Relaxed structures from a DFT study of interstitial Ni in WS2 (P63/mmc)

They can include metastable forms and reference structures, such as a clean host or a free molecule. Learned potentials proposed many of the starting structures, and made any amorphous part.

A periodic cell (NiS36W18, charge +2), relaxed in r2SCAN+rVV10:
55
Lattice="9.5115 0 0 4.7557 8.2372 0 0 0 12.4942" pbc="T T T"
Ni 3.158 1.826 0.512
S 1.536 0.887 1.545
S 4.807 0.895 1.544
S 3.18 3.715 1.541
S 7.93 0.919 1.564
S 6.345 3.663 1.559
S 9.516 3.663 1.559
S 4.761 6.407 1.561
S 7.93 6.408 1.559
S 11.104 6.41 1.558
W 3.163 1.825 3.107
W 6.34 1.83 3.112
W 9.498 1.83 3.115
W 4.757 4.574 3.111
W 7.921 4.573 3.105
W 11.086 4.575 3.11
W 6.335 7.31 3.114
W 9.507 7.312 3.11
W 12.678 7.318 3.112
S 1.589 0.919 4.662
S 4.751 0.919 4.66
S 7.924 0.916 4.671
S 3.171 3.661 4.657
S 6.345 3.667 4.67
S 9.512 3.67 4.67
S 4.755 6.409 4.67
S 7.93 6.408 4.669
S 11.1 6.411 4.67
S 3.17 1.828 7.838
S 6.345 1.83 7.828
S 9.506 1.829 7.827
S 4.761 4.574 7.827
S 7.927 4.573 7.837
S 11.091 4.575 7.828
S 6.34 7.311 7.827
S 9.511 7.311 7.827
S 12.681 7.317 7.831
W 1.577 0.911 9.38
W 4.775 0.909 9.381
W 7.931 0.921 9.388
W 3.175 3.683 9.382
W 6.346 3.664 9.392
W 9.518 3.663 9.391
W 4.763 6.408 9.388
W 7.931 6.414 9.391
W 11.101 6.41 9.388
S 3.167 1.83 10.898
S 6.339 1.824 10.939
S 9.506 1.824 10.939
S 4.75 4.579 10.94
S 7.925 4.576 10.941
S 11.095 4.58 10.941
S 6.333 7.321 10.938
S 9.512 7.32 10.941
S 12.679 7.32 10.94

A periodic cell (NiS36W18, charge +2, atomic moments summing to 1.9 μB), relaxed in r2SCAN+rVV10 with forces of up to 0.16 eV/Å left:
55
Lattice="9.5115 0 0 4.7557 8.2372 0 0 0 12.4942" pbc="T T T"
Ni 14.219 8.206 -0.001
S 1.558 0.904 1.578
S 4.757 0.917 1.557
S 7.961 0.906 1.579
S 3.168 3.668 1.556
S 6.35 3.671 1.554
S 9.515 3.668 1.571
S 4.761 6.447 1.58
S 7.929 6.414 1.571
S 11.103 6.415 1.572
W 3.176 1.836 3.11
W 6.329 1.836 3.11
W 4.752 4.565 3.11
W 7.924 4.578 3.125
W 11.099 4.578 3.126
W 9.511 7.327 3.126
W 9.507 1.844 3.15
W 6.349 7.317 3.151
W 12.671 7.32 3.153
S 1.6 0.929 4.689
S 4.758 0.933 4.678
S 7.914 0.931 4.692
S 3.183 3.66 4.68
S 6.333 3.66 4.678
S 9.514 3.678 4.695
S 4.758 6.395 4.691
S 7.939 6.407 4.696
S 11.091 6.408 4.697
S 3.177 1.829 7.792
S 6.327 1.831 7.79
S 9.512 1.843 7.796
S 4.754 4.559 7.79
S 7.934 4.577 7.808
S 11.085 4.578 7.809
S 6.356 7.31 7.794
S 9.51 7.305 7.81
S 12.667 7.309 7.8
W 1.596 0.918 9.339
W 7.92 0.926 9.334
W 4.765 6.393 9.334
W 4.757 0.911 9.363
W 3.17 3.661 9.362
W 6.344 3.66 9.361
W 9.515 3.672 9.377
W 7.937 6.401 9.377
W 11.09 6.401 9.38
S 3.166 1.824 10.916
S 6.34 1.825 10.916
S 9.509 1.794 10.912
S 4.754 4.571 10.916
S 7.918 4.566 10.933
S 11.098 4.568 10.932
S 6.31 7.332 10.912
S 9.509 7.321 10.931
S 12.716 7.338 10.901

A periodic cell (NiS36W18, charge +4, atomic moments summing to 3.7 μB), relaxed in r2SCAN+rVV10 with forces of up to 0.13 eV/Å left:
55
Lattice="9.5115 0 0 4.7557 8.2372 0 0 0 12.4942" pbc="T T T"
S 1.553 0.903 1.593
S 4.758 0.921 1.571
S 7.962 0.905 1.589
S 3.17 3.669 1.569
S 6.348 3.67 1.567
S 9.512 3.671 1.593
S 7.929 6.412 1.593
S 11.098 6.414 1.594
S 4.758 6.45 1.589
W 3.176 1.836 3.12
W 6.33 1.835 3.121
W 4.751 4.567 3.122
W 7.913 4.571 3.14
W 11.103 4.572 3.139
W 9.508 7.333 3.139
W 9.507 1.846 3.166
W 6.351 7.313 3.164
W 12.666 7.314 3.163
S 1.603 0.928 4.692
S 4.759 0.937 4.683
S 7.916 0.928 4.694
S 3.188 3.658 4.684
S 6.33 3.658 4.684
S 9.516 3.678 4.702
S 4.758 6.395 4.694
S 7.94 6.407 4.703
S 11.091 6.406 4.702
S 3.176 1.831 7.787
S 6.327 1.83 7.785
S 9.509 1.843 7.793
S 4.75 4.559 7.785
S 7.937 4.58 7.804
S 11.08 4.58 7.805
S 6.352 7.31 7.793
S 9.508 7.3 7.805
S 12.664 7.309 7.796
W 1.601 0.922 9.325
W 4.759 0.905 9.348
W 7.917 0.925 9.322
W 3.164 3.665 9.349
W 6.353 3.665 9.347
W 4.761 6.391 9.322
W 9.515 3.67 9.366
W 7.936 6.401 9.366
W 11.091 6.401 9.369
S 3.169 1.823 10.894
S 6.338 1.825 10.894
S 9.51 1.789 10.899
S 4.755 4.567 10.894
S 7.919 4.566 10.92
S 11.097 4.568 10.919
S 6.307 7.333 10.899
S 9.508 7.316 10.917
S 12.716 7.336 10.894
Ni 14.255 8.231 12.492

A periodic cell (NiS36W18, charge +4), relaxed in r2SCAN+rVV10 with forces of up to 0.12 eV/Å left:
55
Lattice="9.5115 0 0 4.7557 8.2372 0 0 0 12.4942" pbc="T T T"
Ni 3.153 1.829 0.518
S 1.539 0.895 1.585
S 4.798 0.902 1.578
S 7.928 0.921 1.597
S 3.175 3.708 1.585
S 6.344 3.667 1.593
S 9.515 3.666 1.593
S 4.758 6.411 1.598
S 7.929 6.41 1.592
S 11.102 6.414 1.591
W 3.164 1.822 3.14
W 6.341 1.833 3.144
W 9.497 1.83 3.15
W 4.755 4.574 3.145
W 7.923 4.569 3.14
W 11.086 4.577 3.146
W 6.336 7.31 3.148
W 9.505 7.31 3.143
W 12.677 7.318 3.15
S 1.589 0.916 4.689
S 4.759 0.915 4.683
S 7.928 0.914 4.697
S 3.172 3.657 4.686
S 6.348 3.664 4.697
S 9.515 3.667 4.698
S 4.758 6.407 4.698
S 7.934 6.405 4.696
S 11.101 6.409 4.699
S 3.167 1.827 7.829
S 6.34 1.832 7.802
S 9.503 1.831 7.801
S 4.756 4.579 7.801
S 7.923 4.576 7.809
S 11.09 4.58 7.801
S 6.336 7.317 7.803
S 9.509 7.317 7.803
S 12.677 7.32 7.805
W 1.574 0.911 9.348
W 4.78 0.91 9.349
W 3.176 3.684 9.344
W 9.523 3.664 9.348
W 4.763 6.411 9.35
W 11.101 6.411 9.35
W 7.932 0.919 9.351
W 6.344 3.666 9.35
W 7.933 6.413 9.351
S 3.171 1.829 10.883
S 6.344 1.822 10.901
S 9.507 1.822 10.9
S 4.752 4.575 10.902
S 7.928 4.571 10.898
S 11.097 4.574 10.903
S 6.334 7.316 10.901
S 9.516 7.312 10.905
S 12.68 7.315 10.902

A periodic cell (NiS36W18), relaxed in r2SCAN+rVV10:
55
Lattice="9.5115 0 0 4.7557 8.2372 0 0 0 12.4942" pbc="T T T"
Ni 3.155 1.823 0.526
S 1.516 0.878 1.534
S 4.821 0.889 1.536
S 3.179 3.731 1.534
S 7.926 0.922 1.584
S 6.347 3.666 1.577
S 9.512 3.665 1.575
S 4.758 6.406 1.583
S 7.929 6.407 1.574
S 11.1 6.409 1.582
W 3.164 1.826 3.109
W 6.341 1.838 3.141
W 9.5 1.836 3.141
W 4.762 4.572 3.14
W 7.925 4.575 3.135
W 11.086 4.572 3.137
W 6.34 7.308 3.139
W 9.504 7.312 3.137
W 12.678 7.319 3.138
S 1.602 0.925 4.677
S 4.741 0.925 4.676
S 7.926 0.916 4.7
S 3.172 3.644 4.677
S 6.347 3.666 4.7
S 9.513 3.665 4.699
S 4.757 6.407 4.699
S 7.929 6.408 4.698
S 11.097 6.407 4.697
S 3.17 1.829 7.817
S 6.342 1.83 7.803
S 9.506 1.83 7.803
S 4.758 4.576 7.803
S 7.926 4.575 7.81
S 11.092 4.577 7.803
S 6.338 7.316 7.802
S 9.511 7.317 7.803
S 12.68 7.32 7.808
W 1.579 0.911 9.359
W 4.77 0.911 9.362
W 7.93 0.92 9.366
W 3.174 3.677 9.362
W 6.345 3.663 9.365
W 9.518 3.662 9.365
W 4.762 6.408 9.365
W 7.93 6.413 9.365
W 11.099 6.409 9.364
S 3.166 1.828 10.911
S 6.339 1.827 10.923
S 9.512 1.825 10.922
S 4.754 4.574 10.923
S 7.926 4.574 10.923
S 11.096 4.576 10.923
S 6.338 7.321 10.923
S 9.512 7.319 10.924
S 12.681 7.319 10.922

A periodic cell (NiS36W18, charge +1, atomic moments summing to 0.9 μB), relaxed in r2SCAN+rVV10 with forces of up to 0.17 eV/Å left:
55
Lattice="9.5115 0 0 4.7557 8.2372 0 0 0 12.4942" pbc="T T T"
Ni 3.161 1.825 0.513
S 1.533 0.887 1.546
S 4.809 0.894 1.544
S 3.177 3.718 1.543
S 7.928 0.921 1.571
S 6.345 3.665 1.566
S 9.514 3.665 1.565
S 4.76 6.408 1.569
S 7.929 6.409 1.565
S 11.101 6.41 1.567
W 3.164 1.825 3.114
W 6.341 1.833 3.125
W 9.499 1.833 3.127
W 4.758 4.574 3.124
W 7.922 4.574 3.118
W 11.086 4.574 3.123
W 6.338 7.309 3.126
W 9.506 7.311 3.123
W 12.678 7.318 3.123
S 1.592 0.92 4.671
S 4.75 0.92 4.67
S 7.926 0.915 4.684
S 3.171 3.656 4.669
S 6.346 3.666 4.683
S 9.511 3.667 4.683
S 4.755 6.408 4.683
S 7.93 6.407 4.683
S 11.1 6.409 4.683
S 3.169 1.829 7.827
S 6.345 1.831 7.815
S 9.505 1.831 7.815
S 4.76 4.576 7.815
S 7.926 4.574 7.824
S 11.09 4.577 7.815
S 6.339 7.312 7.815
S 9.511 7.313 7.814
S 12.68 7.318 7.82
W 1.577 0.91 9.37
W 4.774 0.909 9.37
W 7.931 0.921 9.378
W 3.174 3.681 9.371
W 6.345 3.664 9.379
W 9.518 3.663 9.379
W 4.762 6.408 9.378
W 7.931 6.414 9.379
W 11.1 6.409 9.376
S 3.167 1.829 10.899
S 6.338 1.825 10.932
S 9.509 1.824 10.933
S 4.752 4.577 10.933
S 7.925 4.575 10.934
S 11.096 4.578 10.934
S 6.335 7.321 10.933
S 9.512 7.32 10.934
S 12.68 7.319 10.933

A periodic cell (NiS76W38), relaxed in r2SCAN+rVV10:
115
Lattice="-11.0967 -8.2372 0 -12.6819 5.4914 0 -6.341 0 -12.4942" pbc="T T T"
Ni -26.958 -0.919 -11.971
S -15.916 -7.358 -10.964
S -14.265 -4.505 -10.963
S -25.302 -1.865 -10.962
S -23.777 -4.584 -10.921
S -20.611 -4.575 -10.92
S -17.445 -4.571 -10.929
S -22.187 -1.829 -10.92
S -19.024 -1.828 -10.92
S -15.857 -1.824 -10.921
S -12.676 -1.824 -10.921
S -9.51 -1.828 -10.919
S -23.772 0.92 -10.928
S -20.607 0.915 -10.92
S -17.439 0.914 -10.92
S -14.267 0.913 -10.92
S -11.097 0.916 -10.919
S -7.935 0.918 -10.92
S -19.026 3.654 -10.92
S -15.853 3.653 -10.928
W -17.444 -6.395 -9.36
W -14.266 -6.406 -9.382
W -25.368 -3.671 -9.36
W -22.195 -3.66 -9.359
W -19.026 -3.658 -9.36
W -15.863 -3.659 -9.36
W -12.67 -3.658 -9.359
W -23.771 -0.904 -9.359
W -20.606 -0.914 -9.356
W -17.438 -0.913 -9.357
W -14.266 -0.916 -9.36
W -11.095 -0.912 -9.356
W -7.925 -0.913 -9.359
W -22.191 1.833 -9.359
W -19.023 1.83 -9.356
W -15.852 1.827 -9.36
W -12.681 1.829 -9.357
W -9.513 1.832 -9.356
W -17.433 4.567 -9.359
S -15.844 -7.316 -7.817
S -20.61 -4.573 -7.796
S -17.44 -4.573 -7.796
S -14.267 -4.587 -7.817
S -11.094 -4.574 -7.795
S -25.373 -1.825 -7.817
S -22.194 -1.83 -7.796
S -19.023 -1.831 -7.795
S -15.852 -1.831 -7.797
S -12.682 -1.831 -7.795
S -9.509 -1.829 -7.796
S -20.609 0.916 -7.795
S -17.437 0.915 -7.795
S -14.268 0.913 -7.796
S -11.097 0.916 -7.793
S -7.926 0.917 -7.796
S -19.022 3.662 -7.796
S -15.852 3.658 -7.796
S -12.683 3.661 -7.796
S -17.437 -6.409 -4.686
S -14.269 -6.406 -4.685
S -11.104 -6.405 -4.692
S -22.194 -3.668 -4.692
S -19.021 -3.668 -4.691
S -15.852 -3.661 -4.685
S -12.683 -3.66 -4.685
S -9.516 -3.657 -4.692
S -20.607 -0.915 -4.679
S -17.431 -0.914 -4.691
S -14.265 -0.915 -4.685
S -11.097 -0.914 -4.685
S -7.926 -0.915 -4.685
S -4.754 -0.914 -4.685
S -19.017 1.835 -4.692
S -15.851 1.831 -4.685
S -12.682 1.828 -4.685
S -9.511 1.828 -4.686
S -14.267 4.576 -4.686
W -12.685 -7.322 -3.125
W -20.608 -4.577 -3.127
W -17.437 -4.579 -3.124
W -14.267 -4.577 -3.123
W -11.097 -4.577 -3.127
W -7.926 -4.562 -3.134
W -22.207 -1.839 -3.135
W -19.01 -1.839 -3.133
W -15.85 -1.831 -3.124
W -12.682 -1.831 -3.123
W -9.513 -1.829 -3.124
W -6.34 -1.83 -3.124
W -17.439 0.914 -3.126
W -14.268 0.914 -3.123
W -11.097 0.915 -3.123
W -7.926 0.914 -3.123
W -4.756 0.915 -3.123
W -15.853 3.661 -3.124
W -12.683 3.658 -3.125
S -14.267 -6.406 -1.561
S -11.097 -6.408 -1.567
S -22.194 -3.661 -1.567
S -19.021 -3.662 -1.565
S -15.852 -3.661 -1.562
S -12.68 -3.662 -1.562
S -9.511 -3.66 -1.566
S -6.341 -3.66 -1.565
S -20.609 -0.916 -1.586
S -17.436 -0.916 -1.565
S -14.266 -0.915 -1.56
S -11.096 -0.914 -1.561
S -7.926 -0.915 -1.561
S -4.755 -0.915 -1.561
S -15.853 1.83 -1.562
S -12.682 1.83 -1.561
S -9.511 1.832 -1.562
S -6.34 1.83 -1.561
S -14.267 4.576 -1.562

A periodic cell (NiS76W38, charge +1, atomic moments summing to 0.9 μB), relaxed in r2SCAN+rVV10 with forces of up to 0.11 eV/Å left:
115
Lattice="-11.0967 -8.2372 0 -12.6819 5.4914 0 -6.341 0 -12.4942" pbc="T T T"
Ni -26.956 -0.919 -11.988
S -15.905 -7.353 -10.949
S -23.772 -4.587 -10.93
S -20.609 -4.578 -10.931
S -17.443 -4.573 -10.935
S -14.265 -4.516 -10.95
S -25.311 -1.859 -10.949
S -22.18 -1.833 -10.929
S -19.022 -1.829 -10.931
S -15.857 -1.818 -10.93
S -12.676 -1.819 -10.93
S -9.512 -1.83 -10.93
S -23.772 0.919 -10.933
S -20.608 0.913 -10.93
S -17.441 0.915 -10.931
S -14.267 0.916 -10.931
S -11.097 0.915 -10.93
S -7.939 0.914 -10.93
S -19.031 3.65 -10.93
S -15.854 3.654 -10.934
W -17.448 -6.4 -9.372
W -14.266 -6.406 -9.376
W -25.363 -3.673 -9.372
W -22.191 -3.663 -9.37
W -19.023 -3.66 -9.372
W -15.862 -3.653 -9.373
W -12.67 -3.653 -9.371
W -23.766 -0.909 -9.371
W -20.603 -0.915 -9.368
W -17.439 -0.911 -9.368
W -14.266 -0.912 -9.371
W -11.093 -0.912 -9.366
W -7.928 -0.916 -9.369
W -22.19 1.832 -9.37
W -19.025 1.828 -9.368
W -15.852 1.829 -9.372
W -12.68 1.827 -9.368
W -9.514 1.831 -9.367
W -17.438 4.564 -9.372
S -15.853 -7.323 -7.822
S -20.607 -4.576 -7.807
S -17.439 -4.575 -7.808
S -14.267 -4.577 -7.823
S -11.094 -4.575 -7.807
S -25.364 -1.831 -7.822
S -22.189 -1.833 -7.807
S -19.021 -1.832 -7.807
S -15.852 -1.827 -7.808
S -12.681 -1.826 -7.807
S -9.511 -1.831 -7.806
S -20.609 0.914 -7.805
S -17.438 0.917 -7.806
S -14.269 0.916 -7.807
S -11.097 0.916 -7.804
S -7.93 0.914 -7.807
S -19.026 3.658 -7.806
S -15.853 3.658 -7.808
S -12.68 3.658 -7.807
S -17.438 -6.409 -4.685
S -14.27 -6.406 -4.684
S -11.106 -6.404 -4.692
S -22.196 -3.67 -4.692
S -19.021 -3.669 -4.691
S -15.852 -3.661 -4.685
S -12.684 -3.66 -4.684
S -9.519 -3.655 -4.691
S -20.608 -0.915 -4.678
S -17.429 -0.913 -4.691
S -14.265 -0.915 -4.685
S -11.098 -0.914 -4.685
S -7.927 -0.914 -4.685
S -4.755 -0.913 -4.685
S -19.017 1.837 -4.691
S -15.851 1.831 -4.685
S -12.683 1.828 -4.685
S -9.512 1.828 -4.684
S -14.269 4.576 -4.686
W -12.687 -7.323 -3.124
W -20.61 -4.578 -3.126
W -17.437 -4.58 -3.124
W -14.269 -4.577 -3.122
W -11.099 -4.577 -3.125
W -7.927 -4.557 -3.134
W -22.212 -1.841 -3.134
W -19.007 -1.841 -3.134
W -15.85 -1.831 -3.124
W -12.682 -1.831 -3.122
W -9.514 -1.829 -3.124
W -6.341 -1.828 -3.124
W -17.438 0.915 -3.126
W -14.269 0.913 -3.123
W -11.099 0.915 -3.122
W -7.927 0.915 -3.122
W -4.757 0.915 -3.122
W -15.854 3.661 -3.123
W -12.685 3.657 -3.125
S -14.269 -6.407 -1.561
S -11.102 -6.409 -1.568
S -22.198 -3.664 -1.568
S -19.02 -3.664 -1.568
S -15.853 -3.661 -1.563
S -12.682 -3.661 -1.562
S -9.512 -3.657 -1.568
S -6.341 -3.657 -1.567
S -20.61 -0.916 -1.607
S -17.434 -0.917 -1.567
S -14.266 -0.916 -1.561
S -11.097 -0.914 -1.561
S -7.927 -0.915 -1.562
S -4.755 -0.914 -1.562
S -15.853 1.83 -1.563
S -12.684 1.829 -1.562
S -9.513 1.831 -1.563
S -6.341 1.829 -1.561
S -14.268 4.576 -1.563

A periodic cell (NiS36W18, charge +1, net moment 1 μB), relaxed in HSE06 with forces of up to 0.19 eV/Å left:
55
Lattice="9.5115 0 0 4.7557 8.2372 0 0 0 12.4942" pbc="T T T"
Ni 3.163 1.828 0.453
S 1.539 0.89 1.626
S 4.8 0.893 1.623
S 7.926 0.919 1.614
S 3.172 3.714 1.623
S 6.343 3.664 1.609
S 9.512 3.664 1.609
S 4.758 6.407 1.613
S 7.928 6.407 1.609
S 11.097 6.408 1.61
W 3.165 1.826 3.176
W 6.346 1.835 3.165
W 9.496 1.834 3.166
W 4.762 4.577 3.165
W 7.923 4.574 3.154
W 11.083 4.579 3.165
W 6.337 7.306 3.166
W 9.508 7.307 3.165
W 12.678 7.318 3.16
S 1.58 0.912 4.71
S 4.761 0.913 4.708
S 7.925 0.914 4.713
S 3.171 3.667 4.709
S 6.348 3.665 4.712
S 9.508 3.666 4.713
S 4.754 6.407 4.713
S 7.928 6.402 4.713
S 11.099 6.408 4.713
S 3.171 1.83 7.789
S 6.352 1.834 7.784
S 9.5 1.832 7.785
S 4.765 4.582 7.784
S 7.927 4.577 7.799
S 11.087 4.582 7.784
S 6.337 7.31 7.785
S 9.513 7.309 7.783
S 12.68 7.32 7.797
W 1.569 0.906 9.32
W 4.783 0.904 9.319
W 7.93 0.921 9.342
W 3.174 3.691 9.32
W 6.345 3.664 9.341
W 9.518 3.662 9.341
W 4.762 6.408 9.342
W 7.93 6.414 9.341
W 11.096 6.407 9.341
S 3.172 1.83 10.799
S 6.34 1.826 10.886
S 9.512 1.825 10.886
S 4.753 4.576 10.886
S 7.927 4.576 10.889
S 11.098 4.576 10.888
S 6.337 7.323 10.886
S 9.514 7.321 10.887
S 12.68 7.319 10.889

A periodic cell (NiS36W18), relaxed in HSE06 with forces of up to 0.22 eV/Å left:
55
Lattice="9.5115 0 0 4.7557 8.2372 0 0 0 12.4942" pbc="T T T"
Ni 3.155 1.823 0.526
S 1.514 0.877 1.545
S 4.82 0.888 1.546
S 3.177 3.73 1.544
S 7.925 0.921 1.594
S 6.346 3.665 1.587
S 9.51 3.664 1.585
S 4.757 6.405 1.593
S 7.928 6.405 1.584
S 11.099 6.408 1.592
W 3.164 1.826 3.11
W 6.342 1.838 3.141
W 9.5 1.836 3.142
W 4.762 4.572 3.14
W 7.925 4.575 3.135
W 11.086 4.572 3.137
W 6.341 7.308 3.139
W 9.504 7.312 3.137
W 12.679 7.319 3.138
S 1.6 0.924 4.667
S 4.74 0.924 4.666
S 7.925 0.915 4.69
S 3.171 3.643 4.667
S 6.346 3.665 4.69
S 9.512 3.664 4.689
S 4.756 6.407 4.689
S 7.928 6.407 4.688
S 11.096 6.407 4.687
S 3.171 1.83 7.827
S 6.343 1.831 7.814
S 9.507 1.831 7.813
S 4.759 4.577 7.813
S 7.927 4.576 7.82
S 11.093 4.578 7.813
S 6.34 7.317 7.812
S 9.512 7.318 7.813
S 12.682 7.321 7.818
W 1.579 0.911 9.359
W 4.77 0.911 9.362
W 7.93 0.92 9.366
W 3.174 3.677 9.362
W 6.345 3.663 9.365
W 9.518 3.662 9.365
W 4.762 6.408 9.365
W 7.93 6.413 9.365
W 11.099 6.409 9.364
S 3.167 1.829 10.901
S 6.34 1.828 10.913
S 9.513 1.826 10.912
S 4.755 4.575 10.913
S 7.927 4.575 10.912
S 11.097 4.577 10.913
S 6.339 7.322 10.913
S 9.513 7.32 10.913
S 12.682 7.32 10.912

A periodic cell (NiS36W18, charge +2), relaxed in HSE06 with forces of up to 0.11 eV/Å left:
55
Lattice="9.5115 0 0 4.7557 8.2372 0 0 0 12.4942" pbc="T T T"
Ni 3.162 1.827 0.508
S 1.538 0.888 1.566
S 4.805 0.894 1.563
S 7.928 0.917 1.574
S 3.177 3.715 1.562
S 6.343 3.662 1.57
S 9.513 3.663 1.571
S 4.758 6.408 1.572
S 7.929 6.407 1.57
S 11.103 6.411 1.568
W 3.165 1.825 3.102
W 6.342 1.828 3.113
W 9.499 1.828 3.115
W 4.756 4.576 3.111
W 7.919 4.572 3.107
W 11.086 4.578 3.11
W 6.333 7.311 3.114
W 9.509 7.311 3.111
W 12.679 7.319 3.113
S 1.588 0.917 4.655
S 4.751 0.916 4.654
S 7.925 0.915 4.663
S 3.169 3.661 4.651
S 6.342 3.664 4.662
S 9.511 3.667 4.661
S 4.754 6.407 4.663
S 7.929 6.407 4.661
S 11.099 6.41 4.663
S 3.171 1.829 7.844
S 6.346 1.832 7.835
S 9.508 1.831 7.835
S 4.761 4.576 7.835
S 7.927 4.574 7.843
S 11.092 4.577 7.835
S 6.341 7.313 7.834
S 9.512 7.313 7.833
S 12.682 7.319 7.838
W 1.576 0.911 9.38
W 4.775 0.909 9.38
W 7.931 0.921 9.386
W 3.174 3.682 9.382
W 6.346 3.664 9.39
W 9.517 3.664 9.389
W 4.763 6.408 9.386
W 7.931 6.413 9.388
W 11.101 6.41 9.386
S 3.169 1.83 10.88
S 6.341 1.825 10.929
S 9.506 1.825 10.929
S 4.753 4.581 10.93
S 7.926 4.577 10.932
S 11.095 4.582 10.931
S 6.335 7.32 10.928
S 9.513 7.319 10.93
S 12.681 7.321 10.93

A periodic cell (NiS36W18, charge +2), relaxed in HSE06 with forces of up to 0.15 eV/Å left:
55
Lattice="9.5115 0 0 4.7557 8.2372 0 0 0 12.4942" pbc="T T T"
Ni 3.163 1.826 0.453
S 1.541 0.889 1.626
S 4.8 0.892 1.624
S 7.927 0.919 1.617
S 3.172 3.711 1.623
S 6.344 3.662 1.612
S 9.513 3.663 1.612
S 4.759 6.405 1.616
S 7.929 6.407 1.611
S 11.098 6.407 1.613
W 3.165 1.826 3.18
W 6.345 1.834 3.165
W 9.496 1.834 3.167
W 4.762 4.576 3.165
W 7.922 4.573 3.155
W 11.082 4.578 3.166
W 6.337 7.305 3.167
W 9.507 7.306 3.166
W 12.678 7.318 3.16
S 1.579 0.914 4.709
S 4.762 0.914 4.708
S 7.925 0.916 4.711
S 3.171 3.67 4.708
S 6.348 3.667 4.71
S 9.507 3.668 4.711
S 4.754 6.408 4.711
S 7.928 6.403 4.711
S 11.099 6.41 4.712
S 3.171 1.829 7.794
S 6.352 1.833 7.787
S 9.5 1.831 7.788
S 4.765 4.581 7.787
S 7.927 4.575 7.802
S 11.087 4.581 7.787
S 6.337 7.309 7.787
S 9.513 7.307 7.786
S 12.68 7.319 7.8
W 1.569 0.906 9.318
W 4.784 0.904 9.318
W 7.931 0.921 9.341
W 3.175 3.692 9.319
W 6.345 3.664 9.34
W 9.519 3.663 9.34
W 4.762 6.409 9.341
W 7.931 6.415 9.34
W 11.098 6.408 9.34
S 3.172 1.83 10.8
S 6.339 1.826 10.882
S 9.512 1.825 10.882
S 4.752 4.577 10.882
S 7.926 4.576 10.884
S 11.098 4.577 10.883
S 6.337 7.324 10.882
S 9.513 7.322 10.883
S 12.679 7.32 10.886

A periodic cell (NiS36W18, charge +1, net moment 1 μB), relaxed in DD-RSH-CAM with forces of up to 0.32 eV/Å left:
55
Lattice="9.5115 0 0 4.7557 8.2372 0 0 0 12.4942" pbc="T T T"
Ni 3.158 1.827 0.427
S 4.805 0.89 1.649
S 7.927 0.921 1.632
S 3.172 3.721 1.649
S 6.345 3.665 1.628
S 9.513 3.664 1.629
S 4.76 6.406 1.632
S 7.928 6.408 1.628
S 11.096 6.407 1.629
S 1.532 0.886 1.652
W 3.164 1.826 3.202
W 6.348 1.837 3.186
W 9.494 1.835 3.189
W 4.765 4.578 3.187
W 7.924 4.574 3.174
W 11.082 4.58 3.188
W 6.337 7.304 3.189
W 9.508 7.306 3.187
W 12.678 7.318 3.179
S 1.579 0.912 4.734
S 4.763 0.914 4.731
S 7.925 0.913 4.735
S 3.172 3.668 4.732
S 6.351 3.667 4.734
S 9.507 3.667 4.735
S 4.754 6.407 4.735
S 7.929 6.401 4.735
S 11.1 6.409 4.735
S 3.171 1.83 7.757
S 6.357 1.836 7.763
S 9.496 1.833 7.764
S 4.769 4.585 7.763
S 7.927 4.576 7.783
S 11.082 4.585 7.762
S 6.336 7.306 7.764
S 9.513 7.304 7.761
S 12.679 7.319 7.782
W 1.566 0.904 9.291
W 4.787 0.902 9.289
W 7.93 0.921 9.326
W 3.175 3.695 9.29
W 6.345 3.663 9.324
W 9.518 3.661 9.324
W 4.762 6.407 9.326
W 7.929 6.415 9.324
W 11.094 6.406 9.325
S 3.175 1.83 10.747
S 6.337 1.824 10.868
S 9.515 1.823 10.869
S 4.75 4.573 10.869
S 7.926 4.575 10.874
S 11.101 4.573 10.87
S 6.337 7.326 10.869
S 9.513 7.324 10.87
S 12.679 7.318 10.875

A periodic cell (NiS36W18), relaxed in DD-RSH-CAM:
55
Lattice="9.5115 0 0 4.7557 8.2372 0 0 0 12.4942" pbc="T T T"
Ni 3.157 1.823 0.526
S 1.516 0.878 1.55
S 4.821 0.887 1.552
S 7.926 0.92 1.592
S 3.177 3.731 1.551
S 6.347 3.666 1.589
S 9.509 3.665 1.586
S 4.757 6.406 1.591
S 7.928 6.405 1.585
S 11.099 6.409 1.591
W 3.166 1.826 3.102
W 6.344 1.836 3.143
W 9.5 1.836 3.143
W 4.762 4.574 3.142
W 7.925 4.575 3.139
W 11.086 4.573 3.139
W 6.34 7.308 3.141
W 9.504 7.312 3.139
W 12.678 7.319 3.141
S 1.603 0.926 4.669
S 4.739 0.925 4.669
S 7.927 0.916 4.695
S 3.171 3.642 4.669
S 6.346 3.665 4.694
S 9.512 3.664 4.692
S 4.757 6.407 4.694
S 7.928 6.408 4.692
S 11.096 6.407 4.691
S 3.17 1.83 7.82
S 6.343 1.831 7.81
S 9.507 1.83 7.809
S 4.758 4.576 7.81
S 7.926 4.575 7.816
S 11.093 4.577 7.809
S 6.339 7.317 7.809
S 9.512 7.318 7.809
S 12.681 7.32 7.814
W 1.58 0.912 9.358
W 4.769 0.912 9.36
W 7.93 0.92 9.364
W 3.174 3.675 9.36
W 6.344 3.663 9.363
W 9.518 3.662 9.363
W 4.762 6.408 9.363
W 7.93 6.412 9.363
W 11.099 6.409 9.362
S 3.167 1.829 10.897
S 6.34 1.827 10.913
S 9.512 1.826 10.913
S 4.755 4.575 10.913
S 7.927 4.575 10.914
S 11.096 4.577 10.913
S 6.339 7.321 10.913
S 9.513 7.319 10.913
S 12.681 7.32 10.913
